Computed values

Formula	Symmetry	Case	Functional	Remark	Result	lab value
CsLiTaNbO6	R3m	-	MACE-MPA-0 (machine-learned potential)	-	volume 14 Å³/atom	-
VSnS4	C2/m	+0.8% uniaxial deformation along [001]	PBE+D3(BJ)	-	net spin moment 0.1 Bohr magnetons per atom	-
ordered Cd0.5Zn0.5O	P-4m2	under biaxial strain of -1.2% in the (001) plane	DFT-LDA	without LO-TO splitting	highest phonon wavenumber at q = 0 (without LO–TO splitting) 535 cm⁻¹	-
Sn2Si4C5Ge	Cm	shear strain of +6.75% between the [010] and [100] directions	r2SCAN+rVV10	-	computed smallest valence-to-conduction band gap at the same k-point 0.320 eV	-
ReMoO6	P6/mmm	-	r2SCAN meta-GGA	-	volume 15 Å³/atom	-
VWMo2S8	P3m1	on the lattice of NbWMo2S8	DFT (PBE)	-	DOS near EF (about ±0.4 eV) 0.141 states/eV per atom; electron spin polarization in an energy window around EF -29.34 %; largest on-site spin moment 1.042 Bohr magnetons	-
InPb4Te5	I4/mmm	-3% uniaxial strain along [100], other dimensions held	MACE-MPA-0 (machine-learned potential)	-	E_strain 6.299 meV/atom; applied uniaxial stress (σ > 0 for tension) -1.996 GPa	-
Ag3Cu3Al2	R-3m	-	MACE-MPA-0 (machine-learned potential)	-	ΔEf 0.0 eV per atom	-
Sr2CaMoO6	Fm-3m	-	DFT (PBE)	-	ΔEf -2.6 eV per atom	-
MgTl2As2	R-3m	-	PET-MAD-S 1.6 (machine-learned potential)	-	ΔEf -0.2 eV per atom	-
NbSi2C3	P3m1	-1.2% biaxial strain in the (11-20) plane	PET-OMat-S (machine-learned potential)	-	E_strain 4.608 meV/atom; half-trace of the in-plane stress tensor (compression negative) -5.220 GPa	-
TlGa2As3	I-4m2	-	PET-OMat-S (machine-learned potential)	-	volume 26 Å³/atom	-
Sc3GaN4	P4/mmm	+2.4% shear strain between [100] and [001]	DFT (PBE)	-	computed smallest valence-to-conduction band gap at the same k-point 0.188 eV	-
BiNbTe4	Imma	+1% biaxial strain in the (010) plane	r2SCAN meta-GGA	-	unit cell dimension a 7.745 Å; lattice constant b 8.793 Å; lattice constant c 12.31 Å; theoretical density 6.433 g/cc; average nearest-neighbor distance ⟨dNN⟩ 2.865 Å; shortest Te–neighbor distance in the first coordination shell 2.810 Å	-
ordered AlAs0.5Sb0.5	P3m1	-	PET-OMat-S (machine-learned potential)	-	elastic stiffness constant C44 27.20 GPa	-
Al4Hf3C6	R-3m	-	r2SCAN meta-GGA	-	ΔEf -0.7 eV per atom	-
wurtzite InN	-	-0.75% uniaxial deformation along [1-100]	DFT (PBEsol)	-	E_strain 0.436 meV/atom; applied uniaxial stress (σ > 0 for tension) -1.085 GPa	-
FeCu	P4/mmm	-	PET-OMat-S (machine-learned potential)	-	ΔEf 0.1 eV per atom	FeCu (alloy, Fm-3m): formation enthalpy 25.99 kJ/mol, or 0.1347 eV/atom (DSC heat of decomposition into Fe and Cu)
HfZr2N3	C2/m	C2/m site ordering, fraction of unlike pairs = 44%	PET-OMAD-S (machine-learned potential)	-	B0 250 GPa	-
CNb2	P-3m1	-	DFT (PBEsol)	-	theoretical density 7.938 g/cc; average nearest-neighbor distance ⟨dNN⟩ 2.180 Å; unit cell dimension a 3.109 Å; lattice constant c 4.944 Å; average Nb-site bond length (3 nearest neighbors) 2.180 Å	density 7.85 g/cm³ (Mo2C type, x-ray), a = 3.128, c = 4.974 Å (Mo2C type, pseudohexagonal)
wurtzite ZnS	P63mc	+3% uniaxial strain along [1-100]	PET-OMAD-S (machine-learned potential)	-	E_strain 4.993 meV/atom; applied uniaxial stress (σ > 0 for tension) 2.794 GPa	-
MoN	I4/mmm	-	rSCAN	doubtful: it includes the strain energy of another functional's geometry	energy relative to the P63mc phase 258.3 meV/atom	-
MnFe2Ni	P4/mmm	+1% uniaxial strain along [001]	CHGNet 0.3.0 (machine-learned potential)	-	E_strain 0.212 meV/atom; applied uniaxial stress (σ > 0 for tension) 0.815 GPa	-
hexagonal CdTe	-	-	MACE-MPA-0+D3(BJ) (machine-learned potential)	-	modulus of rigidity (Hill average) 10.26 GPa; modulus of elasticity (Hill average) 28.24 GPa; elastic stiffness constant C11 52.57 GPa; elastic stiffness constant C12 35.32 GPa; elastic stiffness constant C13 25.42 GPa; elastic stiffness constant C33 65.12 GPa	CdTe (F-43m): shear modulus 13.9 GPa (polycrystal); CdTe (cubic, F-43m): Young's modulus 36.52 GPa